First-principles data

formula & space group & case & measured & theory & remark & result \\
\hline
TiMoCoAl & Pmmm, orthorhombic & under biaxial strain of -3% in the (010) plane & - & r2SCAN+rVV10 & - & D(E) averaged from about 0.2 eV below to about 0.2 eV above E$_{F}$ 1.011 states/eV per atom; mean carrier speed at the Fermi energy 3.087 10⁵ m/s; E(ε) − E(0) 26.47 meV/atom; avg. in-plane stress (+ = tension) -10.36 GPa \\
InAlN2 & P3m1 & - & - & PBEsol & - & a 3.307 Å; lattice parameter c 5.449 Å; crystal density 5.463 g cm⁻³; mean NN distance 1.953 Å; distance from indium to the closest atom in its first coordination shell 2.095 Å; longest center-to-vertex distance in the In coordination polyhedron 2.177 Å \\
Y3GeF5 & P-62m & - & - & mBJ & - & calculated electronic band gap 1.03 eV \\
antifluorite Mg$_{2}$Pb & - & P = 3 GPa & Mg2Pb (Fm-3m) at ambient pressure: volume = 26.38 Å³/atom (293 K, diffraction) & PBE+SOC & - & atomic volume 25.9 Å3/atom \\
AuGa2 & Fm-3m & - & - & r2SCAN+D3(BJ) & without LO-TO splitting & ω$_{max}$(Γ) 158 1/cm \\
Cd2SiGeO6 & R3 & - & - & PBE & - & atomic volume 11.3 Å3/atom \\
NbTiN2 & P4/mmm & - & - & SevenNet-0 (machine-learned potential) & - & stiffness matrix element C44 47.45 GPa; Poisson's ratio ν$_{H}$ in the Hill approximation 0.352; polycrystalline longitudinal sound velocity 7.905 km/s; polycrystalline shear wave velocity 3.778 km/s; Debye temperature from elastic constants 579.9 K \\
Hf2CO2 & I4/mmm & - & - & r2SCAN+D3(BJ) & doubtful & D(E) averaged from about 0.2 eV below to about 0.2 eV above E$_{F}$ 0.043 states/eV per atom \\
SnZnS$_{2}$ & P$\bar{6}$m2, hexagonal & - & - & rVV10 & - & crystal density 3.683 g cm⁻³; mean NN distance 2.455 Å; a 3.877 Å; lattice parameter c 17.19 Å; mean distance d$_{avg}$ of the 3 nearest atoms from the Sn site 2.655 Å \\
2H-VSe2 & P63/mmc & on the lattice of TaSe2 & - & LDA & doubtful & D(E) averaged from about 0.2 eV below to about 0.2 eV above E$_{F}$ 0.580 states/eV per atom; spin polarization near E$_{F}$ -36.34 % \\
Fe$_{2}$CoNi & I$\bar{4}$m2, tetragonal & -2.4% [110] uniaxial strain & - & PBEsol & - & a 3.424 Å; lattice parameter c 7.304 Å; crystal density 8.896 g cm⁻³; mean NN distance 2.392 Å; distance from cobalt to the closest atom in its first coordination shell 2.392 Å; longest center-to-vertex distance in the Co coordination polyhedron 2.503 Å \\
Zn$_{2}$AsH & P4/mmm, tetragonal & - & - & PBE & - & ΔH$_{f}$ 0.19 eV atom⁻¹ \\
Pb$_{2}$SiSe$_{4}$ & P2$_{1}$/c, monoclinic & under biaxial strain of +1.5% in the (001) plane & unstrained Pb2SiSe4 (P21/c): volume = 27.97 Å³/atom (diffraction) & PBEsol & - & atomic volume 28.3 Å3/atom \\
Li$_{5}$SbO$_{5}$ & C2/m, monoclinic & - & - & PBE & doubtful & m$_{h}$* (harmonic average over directions) 1.418 m0 \\
TiSiC$_{2}$ & P3m1, trigonal & under biaxial strain of -1.2% in the (0001) plane & - & LDA & - & atomic volume 11.1 Å3/atom \\
Ge3C & P63mc & - & - & r2SCAN & - & D(E) averaged from about 0.2 eV below to about 0.2 eV above E$_{F}$ 0.132 states/eV per atom \\
cesium chloroplatinate & #225 & - & volume = 29.35 Å³/atom (diffraction) & SevenNet-l3i5 (machine-learned potential) & - & atomic volume 32.6 Å3/atom \\
In2GaP2Bi & P3m1 & -1% biaxial strain in the (0001) plane & - & PBEsol & - & calculated electronic band gap 0.00 eV \\
InGaO$_{3}$ & R32, rhombohedral & - & InGaO3 (P63/mmc): volume = 11.42 Å³/atom (diffraction) & MACE-MPA-0 (machine-learned potential) & - & atomic volume 11.6 Å3/atom \\
Mg$_{3}$P$_{2}$ & Pn$\bar{3}$m, cubic & under biaxial strain of -1.5% in the (111) plane & - & SevenNet-0 (machine-learned potential) & without LO-TO splitting & ω$_{max}$(Γ) 329 1/cm \\
calcite-type NaNO$_{3}$ & - & P = 8 GPa & NaNO3 (R-3c) at ambient pressure: volume = 12.48 Å³/atom (293 K, diffraction) & PBEsol & - & atomic volume 10.4 Å3/atom \\
InGaSe2 & R3m & - & - & PET-MAD-S 1.6+D3(BJ) (machine-learned potential) & - & atomic volume 26.8 Å3/atom \\
Mo$_{3}$WS$_{5}$Se$_{3}$ & P3m1, trigonal & - & - & PBE+D3(BJ) & - & a 3.196 Å; lattice parameter c 24.65 Å; crystal density 6.619 g cm⁻³; mean NN distance 2.434 Å; distance from molybdenum to the closest atom in its first coordination shell 2.400 Å; longest center-to-vertex distance in the Mo coordination polyhedron 2.522 Å \\
MnHfO$_{3}$ & R3c, rhombohedral & under biaxial strain of -0.75% in the (0001) plane & - & PBE & - & net spin moment 0.00 μB/atom \\